PW91 run on TaNbCN (#156), at 2.5 GPa finished: cell volume per atom = 10.9 Å³ per atom
PBE+D3(BJ) run on ScSb₃Se₄Te₂ (#160), +0.5% biaxial strain in the (0001) plane finished: cell volume per atom = 27.4 Å³ per atom
DFT (PBE) run on PdMnO₂ (#123) finished: cell volume per atom = 11.3 Å³ per atom
DFT (r2SCAN) run on YIn₃N₄ (#166) finished: cell volume per atom = 13.2 Å³ per atom
DFT (PBEsol) run on Ta₃VS₁₀ (#8) finished: cell volume per atom = 24.5 Å³ per atom
DFT (PBEsol) run on orthorhombic ZnSnN2 (Pna21) finished: cell volume per atom = 13.3 Å³ per atom
rigid-ion Morse (force field) run on Zr2TiO6 (P-3m1), at 3 GPa finished: cell volume per atom = 10.6 Å³ per atom
SevenNet-0 (machine-learned potential) run on TiAl (#187), at 4 GPa finished: cell volume per atom = 16.1 Å³ per atom
DFT (PBE) run on MgPbZnS₃ (#44), at 4 GPa finished: cell volume per atom = 19.7 Å³ per atom
DFT (PBE) run on SrCaCo₂O₄ (#139), +1.5% biaxial strain in the (110) plane finished: cell volume per atom = 12.8 Å³ per atom
SevenNet-l3i5 (machine-learned potential) run on PdNiGe₂ (#11), -3% biaxial strain in the (001) plane finished: cell volume per atom = 15.1 Å³ per atom
MACE-MPA-0 (machine-learned potential) run on Sc₂InGaO₆ (#187) finished: cell volume per atom = 12.4 Å³ per atom
DFT (PBEsol) run on Pb₂ZrTiO₆ (#25), started as Pmm2 finished: cell volume per atom = 13.6 Å³ per atom
DFT (PBE) run on Ba₂BiTaO₆ (#123), at 12 GPa finished: cell volume per atom = 15.0 Å³ per atom
PET-OMat-S (machine-learned potential) run on spinel-type Fe₂AlO₄ finished: cell volume per atom = 10.4 Å³ per atom
MACE-MPA-0 (machine-learned potential) run on WMoPdSi₃ (#38) finished: cell volume per atom = 14.0 Å³ per atom
SevenNet-l3i5 (machine-learned potential) run on SrHg (#221) finished: cell volume per atom = 32.5 Å³ per atom [experiment: volume 30.93 Å³/atom (diffraction)]
DFT (r2SCAN) run on HfWSiGe (#47) finished: cell volume per atom = 16.3 Å³ per atom
DFT-LDA run on WMo₃C₄ (#194), -1.2% biaxial strain in the (0001) plane finished: cell volume per atom = 10.0 Å³ per atom
PET-OMat-S (machine-learned potential) run on MgIrAs2 (R3m) finished: cell volume per atom = 23.9 Å³ per atom
MACE-MPA-0 (machine-learned potential) run on HgZnTe₂ (#160) finished: cell volume per atom = 33.3 Å³ per atom
DFT (PBE) run on β-SrSi₂ (#141), -2.4% uniaxial strain along [001] finished: cell volume per atom = 22.6 Å³ per atom [experiment: unstrained SrSi2 (I41/amd): volume 22.63 Å³/atom (diffraction)]
MACE-MPA-0+D3(BJ) (machine-learned potential) run on ZnSn₃O₄ (#107) finished: cell volume per atom = 17.9 Å³ per atom
PET-OMAD-S (machine-learned potential) run on ZnSiN₂ (#156), at 1.5 GPa finished: cell volume per atom = 10.4 Å³ per atom
DFT (PBEsol) run on rock-salt LaP (#225) finished: cell volume per atom = 26.7 Å³ per atom [experiment: volume 27.34 Å³/atom (diffraction)]
PBE+D3(BJ) run on LaAl₂ (#65) finished: cell volume per atom = 22.9 Å³ per atom
DFT (PBEsol) run on SnPb₂Ge₃ (#119), +4.5% uniaxial strain along [100] finished: cell volume per atom = 31.1 Å³ per atom
DFT (PBE) run on Sr₂ZrPbO₆ (#99) finished: cell volume per atom = 15.6 Å³ per atom
DFT (PBE) run on Mg₂Cu₅ (#139), +1.5% biaxial strain in the (001) plane finished: cell volume per atom = 14.2 Å³ per atom
DFT (PBE) run on TiTaSi4 (F222), -0.8% uniaxial strain along [100] finished: cell volume per atom = 14.3 Å³ per atom
DFT (PBEsol) run on antifluorite Mg₂Ge finished: cell volume per atom = 21.4 Å³ per atom
MACE-MPA-0 (machine-learned potential) run on Mn₂TeO₆ (#136), -2% uniaxial strain along [110] finished: cell volume per atom = 11.5 Å³ per atom